Simulation summary

Q: What does HSE12 give for Ag2CdSiSSe3 in Cm?
A: The theoretical E_g^dir is 1.938 eV, the Voigt–Reuss–Hill shear modulus is 17.39 GPa, the Young's modulus (Voigt–Reuss–Hill average) is 47.09 GPa, the isotropic Poisson ratio (VRH) is 0.354, the v_L (polycrystal) is 3.845 km s⁻¹ and the isotropic aggregate V_S is 1.828 km s⁻¹.

Q: What does DD-r2SCANH+SOC give for Ga2TeSe in No. 187 (uniaxially strained by -1.2% along [11-20])?
A: The theoretical E_g^dir is 1.226 eV.
In experiments on GaTe0.5Se0.5 (alloy, monoclinic, C2/m), the band gap is 1.8 eV (nanostructure, photoluminescence).

Q: What does r2SCAN0+SOC give for Ga5PAsSb3 in No. 160 (-1.6% (10-10) biaxial strain)?
A: The theoretical E_g^dir is 0.706 eV, the E_strain is 6.335 meV atom⁻¹ and the average of the two in-plane principal stresses (tension taken as positive) is -2.525 GPa.

Q: What does PBEsol+D3 give for RbNaTe in No. 189?
A: The theoretical E_g^dir is 0.951 eV.

Q: What does evGW@r2SCAN give for MgSiPBi in No. 24?
A: The theoretical E_g^dir is 0.960 eV.

Q: What does DFT-HSE06 give for NaRa2O6Cl in Fm-3m?
A: The theoretical E_g^dir is 2.861 eV, the Voigt–Reuss–Hill shear modulus is 44.45 GPa, the Young's modulus (Voigt–Reuss–Hill average) is 114.1 GPa, the C11 is 133.4 GPa, the C12 is 64.68 GPa and the C44 is 52.78 GPa.

Q: What does M05-2X give for InAl4P5 in R3m (-0.5% biaxial strain in the (0001) plane)?
A: The theoretical E_g^dir is 5.033 eV.

Task: estimate the TM result for AlAs (+1.5% (110) biaxial strain, out-of-plane dimension fixed).
Answer: theoretical E_g^dir 2.108 eV
Measurements on unstrained AlAs (F-43m) find a smallest direct gap of 3.02 eV (298 K, at zone centre).